Computed values

| formula | space group | theory | mean atomic volume [Å³ per atom] | measured |
|---|---|---|---|---|
| TaPd₂ | Immm, No. 71 | optPBE-vdW | 16.0 | volume = 15.36 Å³/atom (diffraction) |
| PbMgSnS₃ | P3m1, No. 156 | PBEsol | 22.4 | - |